Computed values

Task: estimate the HSE06@PBE result for 2H-WSSe (space group P63mc) ((0001) biaxial strain, ε = -1%).
Answer: calculated smallest direct gap 2.398 eV
When WSSe (alloy, P63/mmc) is measured, the optical gap is 1.77 eV (1 layer, micro-photoluminescence peak).

Task: estimate the DFT-PBEsol result for orthorhombic ordered InP0.25As0.75 (space group Pmm2).
Answer: volume 27.5 Å³/atom